PdSnSb2 (space group R3m) was studied in PET-OMat-S (machine-learned potential), where its shear modulus (VRH average) equals 7.23 GPa, its Young's modulus (Voigt–Reuss–Hill average) equals 20.69 GPa, its elastic modulus C11 equals 60.60 GPa, its elastic modulus C12 equals 41.40 GPa, its elastic modulus C13 equals 43.97 GPa and its elastic modulus C33 equals 73.89 GPa.

Bi3SbTe6 (space group R-3m) was studied in MACE-MPA-0+D3(BJ) (machine-learned potential), where its volume equals 33.4 Å^3/atom.

Within PBEsol, B1 zinc oxide is found to have a volume of 9.7 Å^3/atom. As measured, ZnO (P63mc) has a volume of 11.90 Å³/atom (293 K, diffraction).

Ga2Al3As4Bi (space group R3m) was studied in GFN1-xTB (tight binding), where its volume equals 25.1 Å^3/atom.

Within LDA, VAg3 (space group Pm-3m) (+1% uniaxial deformation along [111], cell otherwise fixed) is found to have a mean density of states in a window of roughly ±0.2 eV centred on EF of 0.778 states/eV per atom, an average band velocity magnitude at EF of 3.231 10⁵ m/s, a spin polarization around the Fermi energy of 33.68 % and a maximum local spin moment of 2.631 Bohr magnetons.

dicopper tin trisulfide (Cu2SnS3) (space group Cm) (Cm ordering) was studied in SevenNet-l3i5 (machine-learned potential), where its bulk modulus K equals 65 GPa.

zinc silicon nitride (ZnSiN2) (space group R3m) ((10-10) plane strained biaxially by +1.5%) was studied in PBEsol+D3(BJ), where its theoretical smallest direct gap equals 0.633 eV.

A sheet of W2MoS6 (uniaxially strained in-plane by +2.4%, normal to a shortest lattice vector) was studied in HSE06@PBE, where its ionization potential (IP) equals 5.99 eV.